Task: estimate the r²SCAN result for NdGdO3 (Pna21, orthorhombic).
Answer: heat of formation -3.62 eV atom⁻¹

Q: What does PBEsol give for NiCuAl2 (P4/mmm)?
A: The heat of formation is -0.46 eV atom⁻¹.

Q: What does r²SCAN give for HfOBr2 (Immm, orthorhombic)?
A: The calculated density is 5.71 g/cm3, the energy relative to competing phases is 160 meV/atom and the cohesion energy is 5.23 eV atom⁻¹.

Task: estimate the HSE06 result for Cd2Au2O7 (Fd-3m, cubic).
Answer: calculated band gap 1.33 eV

Q: What does r²SCAN give for a (010)-oriented Zr5Mo surface (C2/m, monoclinic)?
A: The surface formation energy is 1.73 J/m².

Q: What does r2SCAN+rVV10 give for CoHf3Ti3TaO16 (P1)?
A: The heat of formation is -3.27 eV atom⁻¹.

Q: What does r²SCAN give for Zr8Re (R-3, rhombohedral)?
A: The B0 is 94 GPa.

Task: estimate the linear response in r2SCAN result for Zr3O4 (P-4m2, tetragonal).
Answer: electron-phonon coupling strength 0.46

Q: What does an independent-particle absorption spectrum (r2SCAN, shifted to HSE06's gap) give for LaCdScO4 (Pnma, orthorhombic)?
A: The Δn(ω→0) in the IPA is 0.065, the spread in the absorption edge across light polarizations is 0.36 eV, the static refractive index in the independent-particle approximation is 2.08, the high-frequency dielectric constant ε∞ in the independent-particle approximation is 4.33, the absorption coefficient at 589 nm is 0.00 per μm and the birefringence Δn at 589 nm for a photon energy below the direct gap is 0.069.

Q: What does an optimally tuned hybrid (PBE-based) give for molybdic anhydride-II (P21/m, monoclinic)?
A: The optimally tuned short-range exact-exchange fraction is 19.1 % and the position variance ⟨r²⟩ − ⟨r⟩² of the tuning Wannier function is 1.06 Å².

Task: estimate the HSE06 result for orthorhombic lanthanum manganese oxide.
Answer: dS/dΩ of the strongest Raman line with ω > 50 cm⁻¹ (HSE06) 1280.5 10⁻⁹ per cm and steradian, HSE06-calculated total Raman efficiency S_tot for shifts above 50 cm⁻¹ without LO lines 3657.0 10⁻⁹ per cm and steradian, fraction of the total integrated Raman intensity in the strongest peak (HSE06) 35 % and highest zone-centre vibrational wavenumber from HSE06, excluding the LO shift 665 cm⁻¹
When it is measured, the highest zone-centre phonon is 645 cm⁻¹ (Jahn-Teller distorted perovskite, single crystal, 10 K, far-infrared reflectance).

Task: estimate the perturbation theory (r2SCAN) result for Sr2AuBi (Fm-3m, cubic) (temperature: 600, bands: hse06, carriers: electrons, doping: 19).
Answer: AMSET input high-frequency relative permittivity 21.8